Heusler Ni2TiGa / r²SCAN+rVV10 / lattice parameter a: 5.815 angstrom; vs experimental value: a = 5.88 Å (diffraction)